compound	symmetry	case	theory	result	measured
kawazulite (Bi2Te2Se)	-	Co interstitial (Co_i)	the study of a defect (r²SCAN+rVV10, against HSE06's band edges)	defect's formation energy in mid-gap, under the growth that favours it 0.98 eV; interstitial's formation energy in mid-gap, from its element 0.98 eV	-
orthorhombic HgZn4Se4S	Imm2	-	DFT (r2SCAN)	electronic permittivity by r2SCAN 6.92	-
orthorhombic Ca2ZnN	Cmcm	-	DFT (r2SCAN)	formation energy -0.7 eV per atom	-
trigonal Zn3Ga2Se6	P3m1	-	r²SCAN+rVV10	volume 23 Å³ per atom	-
Hf3Se5	P31m	-	hybrid DFT (HSE06)	computed band gap 0.0 eV	-
tetragonal Mg5Rh3	P4/mmm	-	r²SCAN+rVV10	magnetic moment 0.0 μB per atom	-
Cr	Pm-3n	-	DFT (r2SCAN)	computed band gap 0.0 eV	Cr (Im-3m): band gap = 0 eV (a metal, no gap)
ZrIn3	I4/mmm	-	r²SCAN+rVV10	magnetic moment 0.0 μB per atom	-